barium manganese arsenide (space group I4/mmm, no. 139), temperature: 300; Boltzmann equation in PET-OMat, on a structure that the potential relaxed and DFT didn't; mean lattice thermal conductivity κL at 300 K (BTE, machine learning potential) 6.43 W m⁻¹ K⁻¹; κph at 300 K along the most thermally conductive direction, from the BTE using a machine learning potential (MLP) 6.91 W m⁻¹ K⁻¹; phonon thermal conductivity κph in the direction where it is lowest, from the Boltzmann equation with an ML potential at 300 K 5.48 W m⁻¹ K⁻¹; ratio of maximum to minimum directional lattice thermal conductivity at 300 K from the Boltzmann transport equation with a machine learning interatomic potential 1.26; directionally averaged lattice thermal conductivity κL of the isotopically pure crystal at 300 K from the phonon BTE with an ML potential 6.47 W m⁻¹ K⁻¹; avg. phonon linewidth/frequency (300 K, BTE, ML potential) 0.78 %
LaAlO3 (space group Imma), temperature: 600; r2SCAN; lattice thermal conductivity κL in the c direction at 600 K from the phonon BTE with the r2SCAN functional 5.90 W m⁻¹ K⁻¹
Cu₂SSe₃SiZn (space group Cm, no. 8), (001) surface plane; r2SCAN (remark: may be polar); surface energy 1.04 J/m^2
I₂Mg₃Te₂ (space group P-3m1, no. 164); r2SCAN+rVV10; elastic shear modulus 15 GPa; tensile modulus 38 GPa
Ca₃Te₄Y (space group Cmmm, no. 65); r2SCAN+rVV10; density 4.84 g cm⁻³; energy relative to competing phases 21 meV atom⁻¹; cohesive energy (E_coh) 4.44 eV atom⁻¹; N(EF) 0.28 per eV per atom
Cl₂Fe₂O₅Sr₃ (space group I4/mmm, no. 139); r2SCAN+U; average volume per atom 15.6 Å³ per atom; vs lab value: volume 15.31 Å³/atom (diffraction)
sulvanite-type Cu₃NbTe₄, temperature: 900, bands: hse06, carriers: electrons, doping: 19; r2SCAN's bands fitted to HSE06's (with spin-orbit coupling); bandgap of the input band structure (HSE06 with SOC) 1.46 eV
AlAs₃AuCdLi₃ (space group C222₁, no. 20), wavelength: 780, thickness: 2500, diameter: 30, bias: 5, gap: HSE06, bands: semilocal; HSE06, with r2SCAN's spin-orbit correction; calculated photodiode band gap 0.74 eV
K2SrHgSbAs (space group Pmc21); r2SCAN; E_form -0.74 eV atom⁻¹
NbO₁₀V₃ (space group P2₁, no. 4); r2SCAN+U; magnetization M 0.00 μ_B/atom
InAsS3 (space group Pnma); r2SCAN+rVV10; density 4.12 g cm⁻³; energy relative to competing phases 42 meV atom⁻¹; cohesive energy (E_coh) 3.40 eV atom⁻¹
Nb₂Ti (space group Fmmm, no. 69), (001) surface plane; r2SCAN+rVV10; surface energy 2.33 J/m^2
CuPr₂Sn₄ (space group Pnma, no. 62); r2SCAN, from the optical spectrum; plasma frequency of the Drude term 3.33 eV
AlLaO₆Te (space group P-6c2, no. 188); r2SCAN; bulk modulus K 150 GPa
N₆Si₅ (space group P2₁/m, no. 11); r2SCAN; bulk modulus K 112 GPa
Ba2AlNbO6 (space group Fm-3m), temperature: 600; r2SCAN; max. principal κL (600 K, BTE, r2SCAN) 4.29 W m⁻¹ K⁻¹; average lattice thermal conductivity κL at 600 K without isotope scattering (Boltzmann transport equation, r2SCAN) 4.29 W m⁻¹ K⁻¹; relative weight of four-phonon processes in the scattering of heat-conducting phonons at 600 K (r2SCAN Boltzmann transport) 9.0 %; phonon mean free path at which the normalized cumulative κL reaches 0.5 (BTE with r2SCAN, T = 600 K) 17.6 nm; BTE-calculated LTC along the a axis at 600 K using r2SCAN 4.29 W m⁻¹ K⁻¹; κ_lat,b (600 K, BTE, r2SCAN) 4.29 W m⁻¹ K⁻¹